Calculated properties

Calculations on ordered TlGaSe0.5Te1.5 (Fmm2, orthorhombic) with HSE06@PBE yield a calculated max. energy gap near EF of 0.621 eV and a calculated gap between the highest occupied and lowest unoccupied levels of 0.621 eV.
With hybrid DFT (HSE06), we obtain for Ca3Ag3AsP2 (P3, trigonal) (remark: doubtful: the step to a band edge, which was taken from another method's bands, may not hold here) a calculated max. energy gap near EF of 0.341 eV and a calculated gap between the highest occupied and lowest unoccupied levels of 0.341 eV.
With hybrid DFT (HSE06), we obtain for ordered Sn0.75Ge0.25O2 (Immm, orthorhombic) a calculated max. energy gap near EF of 2.756 eV and a calculated gap between the highest occupied and lowest unoccupied levels of 2.756 eV.
Calculations on lanthanum chloride (LaCl3) (P-3, trigonal) with DFT (PBE) yield a calculated max. energy gap near EF of 3.878 eV and a calculated gap between the highest occupied and lowest unoccupied levels of 3.878 eV. As measured, LaCl3 (P63/m) has a band gap of 7.0 eV.